Formula & Space group & System & Functional & Remark & Result & experiment \\
\hline
AlNiSc & P-62m & - & OFR2 & doubtful: it includes the strain energy of another functional's geometry & energy of formation -0.6 eV/atom & - \\
orthorhombic Cu2GeSe3 & Imm2 & S substituting for Se (next to 3 Cu and 1 Ge), 1 in 15 & MACE-MPA-0 (machine-learned potential) & - & substitution energy -0.2 eV & - \\
GeC & P2/m & neutral carbon vacancy (site 2 of 2), cell size N_atoms = 32 & HSE06+D3(BJ) & doubtful: the moment doesn't fit the electron count, so bands are partly filled on this k-mesh & theoretical gap between filled and empty levels 0.000 eV; net spin moment of the cell 1 μB; largest spin moment on one atom 0.324 μB & - \\
Ca4PdAg & P4/mcc & Zn substituting for Pd, 1 in 4 & r²SCAN & - & density of states within about 0.4 eV of the Fermi level 0.672 states/eV per atom & - \\
SrCa2As2 & P-3m1 & Bi substituting for Ca, 1 in 12 & GGA-PBEsol & doubtful: the moment doesn't fit the electron count, so bands are partly filled on this k-mesh & net spin moment of the cell 0.557 μB; largest spin moment on one atom 0.080 μB & - \\
ZnIr2Sc3 (101) & P4/mmm & film 6.1 angstroms in thickness & r2SCAN+D3(BJ)-ATM & doubtful & density of states within about 0.2 eV of the Fermi level 0.967 states/eV per atom & - \\
Mg5Se4Te & I-4m2 & (100) surface, 4.3 Å film & GGA-PBEsol & - & ionization energy 5.7 eV & - \\
BiAgBaTe3 (010) & P21/m & film 4.5 angstroms in thickness & HISS & - & ionization energy 5.4 eV & - \\
Zn3Tb (001) & Pnma & film 4.9 angstroms in thickness & HSE & - & net moment 1.8 μB/atom & - \\
Ti2ZrScP2 & I4mm & neutral titanium interstitial, cell size N_atoms = 30 & HSE & - & density of states within about 0.4 eV of the Fermi level 0.557 states/eV per atom & - \\
In3Pd2PtY3 (10-10) & P-62m & film 6.6 angstroms in thickness & GAM & - & theoretical band gap 0.0 eV & - \\
ZnPt5Co4 (110) & P4/mmm & film 7.6 angstroms in thickness & r2SCAN+rVV10 & - & work function 5.1 eV & - \\
A15 IrV3 & - & germanium at the iridium position, 1 out of 8 & GGA-PBEsol & - & density of states within about 0.4 eV of the Fermi level 0.849 states/eV per atom & - \\
BaFeTeO6 & P312 & (11-20) surface, 10.2 Å film & HISS & - & largest spin moment on one atom 3.493 μB & - \\
CdMg2Se2Te & Cmc21 & - & PET-OMAD-S (machine-learned potential) & - & lowest optical phonon at the zone centre (negative if imaginary) 35.54 cm⁻¹ & - \\
Sr4Pd3AuZn4 & Pm & - & GGA-PBEsol & - & bulk modulus 61 GPa & - \\
Ni13Cr2 & P-1 & neutral nickel vacancy (site 5 of 7), 30-atom supercell, Ni-rich conditions & r2SCAN+rVV10 & doubtful: it includes the strain energy of another functional's geometry & defect formation energy 0.3 eV & - \\
Fe3GeTe2 & P63/mmc & - & r2SCAN+D3(BJ) & - & net moment 1.2 μB/atom & saturation moment per atom 0.7391 μB (2 K, vibrating-sample magnetometry) \\
Fe3Li3Cs3AsS5 & P1 & intermediate pair & PBEsol0 & doubtful & theoretical widest gap near the Fermi level 1.569 eV; theoretical gap between filled and empty levels 1.569 eV & - \\
FeZn3 & I4/mmm & - & HSE & - & theoretical band gap 0.0 eV & - \\
GeSbTe3 & R3m & - & r2SCAN-L & - & density of states within about 0.2 eV of the Fermi level 0.525 states/eV per atom & - \\
Mo10Si5P & C2 & neutral silicon-on-molybdenum antisite defect (6-fold site), cell size N_atoms = 32 & WC & - & density of states within about 0.4 eV of the Fermi level 0.715 states/eV per atom & - \\
SnGaCa & P63/mmc & neutral gallium vacancy, cell size N_atoms = 36 & r²SCAN & - & mean outward shift of the defect site's first shell of neighbours -0.085 Å; largest shift of a host atom 0.386 Å & - \\
AgPdSrBa & C2 & - & r²SCAN & - & density of states within about 0.4 eV of the Fermi level 0.494 states/eV per atom; shear modulus (Hill average) 15.42 GPa; Young's modulus (Hill average) 39.81 GPa; Poisson's ratio (Hill average) 0.291; longitudinal speed of sound in a polycrystal 2.995 km/s; transverse speed of sound in a polycrystal 1.627 km/s & - \\